First-principles data

* AcCl3 (P63/m): PBEsol cell volume per atom 28.1 Å^3/atom; vs experiment: volume = 28.74 Å³/atom (diffraction)
* SnMgO2, sheet, -1% biaxial strain in its plane: PET-MAD-S 1.6 (machine-learned potential) strain energy 0.990 meV/atom, avg. in-plane σ_2D (tension > 0) -1.153 N/m
* CaMn2Sb2 (P-3m1), at 6 GPa: r2SCAN cell volume per atom 23.8 Å^3/atom
* AlNW2 (P63/mmc), -2% biaxial strain parallel to (11-20): PBE lattice parameter along the a axis 2.811 Å, unit-cell parameter c 14.59 Å, D_calc 13.31 g/cm³, mean nearest-neighbor separation 2.307 Å, shortest center-to-vertex distance in the Al coordination polyhedron 2.732 Å, longest Al–neighbour distance in the first coordination sphere 2.903 Å